DFT results

Within GGA-PBE, ordered In₀.₇₅Ga₀.₂₅Te₀.₅Se₀.₅ (No. 22) (+0.75% biaxial strain parallel to (010)) is found to have a lattice constant a of 7.107 Å, a lattice constant b of 11.64 Å, a lattice constant c of 11.89 Å, a density of 5.587 g/cm³, a mean distance to the nearest neighbour of 2.917 Å and a shortest distance from In to its first shell of neighbours of 2.656 Å.
Hf₂P₂S (No. 164) was studied in GGA-PBEsol, where its lowest optical phonon at the zone centre (negative if imaginary) equals -35.96 cm⁻¹.
Within rSCAN, PbSnAs₂ (No. 187) (fixed PbSnSb₂ cell) (remark: doubtful) is found to have a density of states within about 0.2 eV of the Fermi level of 0.348 states/eV per atom.
Within RPBE, BaSrTi2O6 (Pm) is found to have a calculated smallest direct gap of 2.931 eV. In experiments on BaSrTi2O6 (alloy, Pm-3m), the smallest direct gap is 3.96 eV (film, optical transmittance).
Within DFT-LDA, CaCo₂O₄ (No. 63) (-2.25% biaxial strain parallel to (001)) is found to have a volume of 8.8 Å³ per atom.
W3MoS8 (Pmm2) was studied in DFT-LDA, where its hole mass (harmonic mean over directions) equals 0.664 m_e.
Within GGA-PBEsol, FeCo3 (Cmmm) (-1.2% biaxial strain in the (001) plane) (remark: doubtful) is found to have a density of states within about 0.2 eV of the Fermi level of 0.997 states/eV per atom and a spin polarisation near the Fermi level of -63.74 %.
HfNbO₄ (No. 88) was studied in SevenNet-0 (machine-learned potential), where its lowest optical phonon at the zone centre (negative if imaginary) equals 41.09 cm⁻¹.
Within PET-MAD-S 1.6 (machine-learned potential), SbBP2 (P3m1) is found to have a shear modulus (Hill average) of 20.55 GPa, a Young's modulus (Hill average) of 55.68 GPa, an elastic constant C11 of 173.7 GPa, an elastic constant C12 of 37.96 GPa, an elastic constant C13 of 14.50 GPa and an elastic constant C33 of 111.5 GPa.
GeSi9 (I-4m2) (-1.6% uniaxial strain along [100]) was studied in Tersoff (force field), where its volume equals 20.1 Å³ per atom.
AlB2-type TaB₂ (-0.75% biaxial strain parallel to (0001)) was studied in GGA-PBE, where its lowest optical phonon at the zone centre (negative if imaginary) equals 405.4 cm⁻¹.
Within r2SCAN+D3(BJ), simple cubic Sn (remark: doubtful) is found to have a density of states within about 0.2 eV of the Fermi level of 0.540 states/eV per atom and a mean Fermi velocity of 13.71 10⁵ m/s.
Within PET-OMAD-S (machine-learned potential), ordered Ta₀.₂₅Nb₀.₇₅N (No. 187) is found to have a formation energy of -1.36 eV per atom.
Within GGA-PBEsol, CeNiSn (Pnma) (started as Pnma) is found to have an energy relative to the P63/mmc structure of -63.28 meV/atom.
YFe2Co2Ge2 (Pnnm) was studied in GGA-PBE, where its net magnetic moment equals 0.93 μB per atom.
ordered PtPdGe₀.₅Si₁.₅ (No. 6) (uniaxial strain ∥ [001]: +3%) was studied in GGA-PBEsol, where its density of states within about 0.4 eV of the Fermi level equals 0.279 states/eV per atom, its energy relative to the unstrained cell equals 6.656 meV/atom and its uniaxial stress, positive in tension equals 4.648 GPa.
chalcopyrite CuAlS2 (I-42d) (+4.5% uniaxial strain along [100], other dimensions held) was studied in GGA-PBE, where its mean electron effective mass equals 0.20 electron masses. Experiment gives unstrained CuAlS2 (I-42d) an electron mass of 0.12 m_e (single crystal, exciton reflectivity analysis).
Within revPBE, Ti2TaNbSi8 (Cm) is found to have a calculated band gap of 0.00 eV.
BaSnTi₂O₆ (No. 123) was studied in r²SCAN, where its volume equals 12.4 Å³ per atom.
Within GFN1-xTB (tight binding), ordered W₀.₂₅Mo₀.₇₅S₂ (No. 187) (uniaxial strain ∥ [11-20]: -1.5%) (remark: doubtful: it relaxed to a cell whose proportions differ from the given one's by over 8%) is found to have a hole mass (harmonic mean over directions) of 0.881 m_e, an energy relative to the unstrained cell of 1.960 meV/atom and a uniaxial stress, positive in tension of -2.420 GPa.
A free-standing 2D crystal of NbW₃S₈ (uniaxial strain of +1.2% parallel to the shortest primitive vector) was studied in GGA-PBEsol, where its density of states within about 0.2 eV of the Fermi level equals 0.293 states/eV per atom, its energy relative to the unstrained cell equals 1.515 meV/atom and its uniaxial stress, positive in tension equals 1.535 N/m.
NiZnGa₂ (No. 164) (under 4 GPa) was studied in AM05, where its volume equals 14.8 Å³ per atom.
Si₄GeC₃ (No. 215) (under uniaxial strain of +2% in the [111] direction, other dimensions fixed) was studied in PW91, where its energy relative to the unstrained cell equals 5.199 meV/atom and its uniaxial stress, positive in tension equals 6.261 GPa.
Within r2SCAN+D4, Bi₂S₃ (No. 166) (-1.5% biaxial strain parallel to (0001)) is found to have a calculated band gap of 1.15 eV. Measurements on unstrained Bi2S3 (phase not stated) find a band gap of 1.3 eV (direct, approximate).